## MgZn₄CdO₆ [P3m1, trigonal]
DFT (PBE) results
volume: 13 Å³ per atom

## Pb₃Cd₃SeS₂Te₃ [Cm, monoclinic]
RPBE results
volume: 30 Å³ per atom

## Rb₂PdC₂ [P-3m1, trigonal]
DFT (PBEsol) results
volume: 26 Å³ per atom
measured: volume 26.30 Å³/atom (diffraction)

## TiPtSi2 [P21/m]
DFT (PBEsol) results
volume: 15 Å³ per atom

## O3-NaRuO₂
DFT (PBE) results
volume: 11 Å³ per atom
measured: volume 10.84 Å³/atom (diffraction)

## ordered InAs₀.₇₅P₀.₂₅ [Cm, monoclinic]
GFN1-xTB (tight binding) results
volume: 28 Å³ per atom

## In₃Ga₂P₃SbAs [Pm, monoclinic]
DFT (PBE) results
volume: 27 Å³ per atom

## Bi₂O₃ [P-42₁c, tetragonal]
PET-OMAD-S (machine-learned potential) results
volume: 17 Å³ per atom
measured: volume 16.91 Å³/atom (diffraction)